According to LDA, Bi4O7 [P-1] (+1.5% biaxial strain in the (100) plane) has a calculated energy band gap of 1.1 eV. When unstrained Bi4O7 (P-1) is measured, the band gap is 1.82 eV (powder, UV-vis diffuse reflectance).

According to HISS, Ba2Cd2Au4ZnHg [C222, orthorhombic] has a calculated energy band gap of 0.0 eV.

At the HSEsol level, TiRu4 [I4/m, tetragonal] shows a calculated energy band gap of 0.0 eV.

According to HSE, RbPbTlBr6 [P312, trigonal] (+1.5% biaxial strain in (11-20), no Poisson relaxation) has a calculated energy band gap of 2.3 eV.

According to evGW0@r²SCAN, Ga3Al2BN6 [P3m1, trigonal] has a calculated energy band gap of 4.3 eV.

At the GW (G0W0 from PBEsol) level, HfZr2S3Se3 [P3m1] shows a calculated energy band gap of 1.4 eV.

At the vdW-DF3-opt2 level, bcc Cr shows a calculated energy band gap of 0.0 eV. In the lab, it shows a band gap of 0 eV (a metal, no gap).

According to HSE, W5GeSi4 [P4/mmm, tetragonal] has a calculated energy band gap of 0.0 eV.

According to WC, ilmenite-type ZnGeO3 [R-3] (+3% biaxial strain in the (11-20) plane) has a calculated energy band gap of 2.1 eV.

At the r²SCAN+rVV10 level, Hf3TiSe5Te3 [P3m1, trigonal] (under 4 GPa pressure) shows a calculated energy band gap of 0.0 eV.

At the optB88-vdW level, HfS3 [P21/m, monoclinic] (-4.5% strain along the [010] axis, no transverse cell relaxation) shows a calculated energy band gap of 0.6 eV. In experiments on unstrained HfS3 (P21/m), the band gap is 1.95 eV.

According to r²SCAN, HfRuCoSi [F-43m, cubic] has a calculated energy band gap of 0.0 eV.